KPrP4O12 (P21): theory against experiment

Volume: expt.: 13.73 Å³/atom (296 K, diffraction) | calculated: r²SCAN 13.94 Å³/atom